half-Heusler ScNiBi: theory against experiment

Lattice constant a
- calculated, PBEsol: 6.167 Å
- calculated, PBE: 6.25 Å
- calculated, r2SCAN: 6.21 Å
- lab: 6.182 Å (powder XRD)
- lab: 6.19 Å (half-Heusler (MgAgAs type), single crystal, X-ray diffraction)